First-principles data

InMnO3 (space group P63/mmc), (0001) in-plane biaxial strain of -2.4%, no out-of-plane cell relaxation by HSE06 (remark: not the ground state) → calculated bandgap energy 0.00 eV
Y2Sc5N7 (space group R-3m), -0.75% biaxial strain in the (0001) plane by r2SCAN → calculated bandgap energy 0.35 eV
hcp Ru (space group P63/mmc), at 8 GPa by vdW-DF-cx → calculated bandgap energy 0.00 eV [observed: Ru (P63/mmc) at ambient pressure: band gap = 0 eV (a metal, no gap)]
InAgO (space group P-42m) by PBE → calculated bandgap energy 0.00 eV
ZnTlGaO4 (space group R3m), +2% uniaxial strain parallel to [11-20] by PBEsol → calculated bandgap energy 0.22 eV
rock-salt YN (space group Fm-3m) by HSE06 → calculated bandgap energy 1.14 eV [observed: band gap = 1.5 eV]
SnCdSeTe (space group Cm), on the lattice of SnGeSeTe by LDA → calculated bandgap energy 0.00 eV
CuCrTe2 (space group P-4m2), +2% uniaxial strain along [100] by LDA → calculated bandgap energy 0.00 eV